First-principles data

Formula & Space group & Case & Method & Remark & Result & lab value \\
\hline
Br1 Cl3 O1 Te1 & P1 & - & optB86b-vdW & - & ρ 3.38 g cm⁻³; E$_{compound}$ − E$_{competing}$ phases 98 meV/atom & - \\
Ca2 O8 Pb3 & R$\bar{3}$m & - & r2SCAN+rVV10 & - & V/N 15.2 Å3/atom & - \\
Mn1 Os3 & P$\bar{6}$m2 & - & DFT (r2SCAN) & - & ρ 18.59 g cm⁻³; cohesive energy E$_c$ 6.91 eV per atom; density of states at the Fermi energy 0.44 per eV per atom & - \\
Na3 Ta1 Te4 & P$\bar{4}$3m & - & hybrid DFT (HSE06) & - & calculated minimum vertical gap between the valence and conduction bands 2.86 eV & - \\
Ca1 Mn1 Si1 & P4/nmm & transition: Néel & r2SCAN fit to orders & - & paramagnetic Curie temperature θ$_p$ by total-energy mapping of magnetic orders -1317 K & - \\
KCmPd$_6$ & Fm$\bar{3}$m & - & DFT (r2SCAN) & the magnetic order is undecided & maximum local magnetic moment 6.75 μB; magnetization 0.00 T; unsigned degree of spin polarisation at E$_F$ 0.0 %; energy gain of the FM state over the most stable alternative spin configuration -2 meV per magnetic atom & - \\
Al2 Mg1 N4 Zr1 & R$\bar{3}$m & - & DFT (r2SCAN) & - & formation energy -1.44 eV per atom & - \\
As1 Bi1 Cs2 Sn1 & C2/m & - & hybrid DFT (HSE06) & - & calculated minimum vertical gap between the valence and conduction bands 1.36 eV & - \\
Ir4 Rh3 V1 & P4/mmm & - & DFT (r2SCAN) & - & shear modulus G 193.9 GPa; E 486 GPa & - \\
Cl6 Re1 Ru1 & Pnnm & - & r2SCAN+rVV10 & - & formation energy -0.82 eV per atom & - \\
beta-TiBr$_3$ & - & - & r2SCAN+rVV10 & - & maximum local magnetic moment 0.64 μB; magnetization 0.00 T; energy gain of the FM state over the most stable alternative spin configuration -91 meV per magnetic atom & - \\
Ba1 K1 Mo1 O6 W1 & F$\bar{4}$3m & - & r2SCAN+U & - & V/N 13.2 Å3/atom & - \\
Tl2Co4O7 & Imm2 & - & r2SCAN+U & - & ρ 7.12 g cm⁻³; E$_{compound}$ − E$_{competing}$ phases 130 meV/atom & - \\
pentlandite-type Co$_9$Se$_8$ & - & - & r2SCAN+rVV10 & - & unsigned degree of spin polarisation at E$_F$ 6 % & - \\
As2 Hf2 Si1 Ti3 & Cmcm & - & DFT (r2SCAN) & - & formation energy -0.94 eV per atom & - \\
beta-SnS & Cmcm & - & r2SCAN+rVV10 & - & V/N 23.9 Å3/atom & SnS (Pnma): volume 24.54 Å³/atom (diffraction) \\
Ca2 Ir2 Si1 & Immm & - & DFT (r2SCAN) & - & ρ 8.26 g cm⁻³; E$_{compound}$ − E$_{competing}$ phases 63 meV/atom; cohesive energy E$_c$ 5.36 eV per atom; density of states at the Fermi energy 0.50 per eV per atom & - \\
PtIBr & P-1 & - & r2SCAN+rVV10 & - & calculated energy gap 0.77 eV & - \\
Ca2 Mo1 O6 U1 & P2$_1$/c & - & r2SCAN+U & - & ρ 6.34 g cm⁻³; E$_{compound}$ − E$_{competing}$ phases -27 meV/atom & - \\
Bi2 O3 & Iba2 & compare: structure & LDA against the same structure & - & LDA energy relative to the lower-energy structure reported for its trial 35 meV/atom & - \\
Ca2 Cr1 O6 V1 & P2$_1$/c & transition: Néel & r2SCAN linear response & - & Weiss temperature from linear-response exchange parameters -265 K & - \\
fluorite-type BaF$_2$ & - & - & DFT (r2SCAN) & - & shear modulus G 26 GPa; E 67 GPa & shear modulus 25.5 GPa, Young's modulus 65 GPa (cubic, 293 K, polycrystal average from single-crystal data) \\
In5 Li1 S4 & F$\bar{4}$3m & - & DFT-PBE & - & magnetic moment 0.00 μB/atom & - \\
Ge1 O6 Ti2 & C2 & - & DFT (r2SCAN) & - & formation energy -2.68 eV per atom & - \\
cubic Laves phase ZrV$_2$ & - & - & DFT-PBEsol & - & formation energy 0.04 eV per atom & - \\
Br2 Cu1 O2 Pb2 & P2$_1$/m & - & r2SCAN+rVV10 & - & V/N 21.2 Å3/atom & - \\
Ge2 La1 Pt3 & P6/mmm & - & DFT (r2SCAN) & - & ρ 12.78 g cm⁻³; E$_{compound}$ − E$_{competing}$ phases 179 meV/atom; density of states at the Fermi energy 0.73 per eV per atom & - \\
Fe6 N4 O8 Sr5 & C2 & - & DFT (r2SCAN) & - & calculated minimum vertical gap between the valence and conduction bands 1.25 eV & - \\
LiIrSi & Fdd2 & - & DFT (r2SCAN) & - & magnetic moment 0.00 μB/atom & - \\
C1 Lu2 Te1 & P$\bar{3}$m1 & - & r2SCAN+rVV10 & - & formation energy -0.94 eV per atom & - \\
zinc-blende CuBr & - & - & DD-r2SCANH with spin-orbit coupling & - & calculated energy gap 2.64 eV & band gap 3.05 eV (zinc blende, 298 K) \\
Bi6 Ca3 Cl8 Te2 & C2/m & - & r2SCAN+rVV10 & - & magnetic moment 0.00 μB/atom & - \\